| Formula | Symmetry | Case | Theory | Result | lab value |
|---|---|---|---|---|---|
| rhombohedral SrPa2B2O8 | R-3m | - | r²SCAN+rVV10 | lowest optical phonon frequency -44 cm-1 | - |
| PtGeTe | Pca21 | temperature: 300, bands: hse06, doping: 19 | Boltzmann transport at a constant relaxation time (r²SCAN's bands fitted to HSE06's, with spin-orbit coupling) | thermopower at n = 10¹⁹ cm⁻³ and T = 300 K within the constant scattering time approximation -222 μV K⁻¹; conductivity mass of electrons (n = 10¹⁹ cm⁻³, T = 300 K) 0.45 mₑ; electron Fermi-surface complexity factor (carrier density 10¹⁹ cm⁻³, T = 300 K) 1.3; (S²σ)_max for electron doping (CRTA, τ = 10 fs, T = 300 K) 4.4 μW/(cm K²); maximum n-type power factor along the best axis at 300 K (τ = 10 fs) 5.8 μW/(cm K²); n-type power factor anisotropy at 300 K (best-axis peak over worst-axis value at the same doping) 2.7 | - |
| Mg3InP3 | R3m | - | hybrid DFT (HSE06) | enthalpy of formation -0.59 eV atom⁻¹ | - |
| tetragonal FeCo3Ga4 | P4/mmm | - | r²SCAN, with independent particles | thin-film extinction coefficient (k) at λ = 365 nm 1.96; film n at 365 nm 2.50 | - |
| (11-23) rhombohedral Y4Rh3PtBiTe3 surface | R3m | - | r²SCAN+rVV10 | specific surface energy 1.31 J m-2 | - |
| cubic NdO (neodymium(II) oxide) | Fm-3m | - | r²SCAN+rVV10 | enthalpy of formation -3.03 eV atom⁻¹ | formation enthalpy = -574.3 kJ/mol, or -2.976 eV/atom (rocksalt, powder, high temperature oxide melt solution calorimetry) |
| B6P | R-3m | temperature: 300, grain: 20 | Boltzmann equation in the hybrid HSE06 | orientationally averaged κ_ph at T = 300 K from the BTE with HSE06 force constants 221.40 W m⁻¹ K⁻¹; lattice thermal conductivity along the least conductive direction at 300 K (BTE, HSE06) 206.12 W m⁻¹ K⁻¹; κ_ph anisotropy ratio (max/min, 300 K, HSE06-BTE) 1.11; average phonon broadening relative to mode frequency at 300 K from the BTE with the HSE06 hybrid functional 0.13 %; ratio of coherences' conductivity κ_C to total lattice thermal conductivity at 300 K (Boltzmann equation, HSE06) 0.12 %; isotropically averaged κ_ph for 20 nm grains at 300 K at the HSE06 level 17.7 W m⁻¹ K⁻¹ | thermal conductivity = 0.38 W/(cm K) (rhombohedral) |
| tetragonal CdBeTe2 | I-42d | - | r²SCAN+rVV10 with the gap of HSE06, with independent particles | highest principal refractive index n_max (λ → ∞) 2.71; Wemple–DiDomenico oscillator energy 5.2 eV | - |
| trigonal KGa3SnP4 | P3m1 | - | r²SCAN+rVV10 | enthalpy of formation -0.47 eV atom⁻¹ | - |
| rhombohedral BeAl3As3Te | R3m | temperature: 300 | Boltzmann equation in r²SCAN | r2SCAN direction-averaged lattice thermal conductivity κ_L at 300 K 51.8 W m⁻¹ K⁻¹; lowest directional κ_L at 300 K (r2SCAN, phonon BTE) 40.17 W m⁻¹ K⁻¹; ratio of κ_L in the most conductive direction to that in the least conductive at 300 K (Boltzmann transport, r²SCAN) 1.43; mean relative phonon linewidth at 300 K (BTE, r2SCAN) 0.30 %; coherence fraction κ_C/(κ_P + κ_C) at 300 K from r2SCAN BTE calculations 0.48 % | - |
| orthorhombic HfWRe2N6 | C2221 | - | Boltzmann equation in r²SCAN | coherence fraction κ_C/(κ_P + κ_C) at 300 K from r2SCAN BTE calculations 0.53 %; ratio of κ_L in the most conductive direction to that in the least conductive at 300 K (Boltzmann transport, r²SCAN) 5.38; lowest directional κ_L at 300 K (r2SCAN, phonon BTE) 8.96 W m⁻¹ K⁻¹; mean relative phonon linewidth at 300 K (BTE, r2SCAN) 0.43 %; r2SCAN direction-averaged lattice thermal conductivity κ_L at 300 K 33.7 W m⁻¹ K⁻¹ | - |
| Nb2SiTe4 | P21/c | - | rev-vdW-DF2 | mass density 6.65 g/cm3; E_hull (compound itself excluded from the hull) -23 meV/atom | - |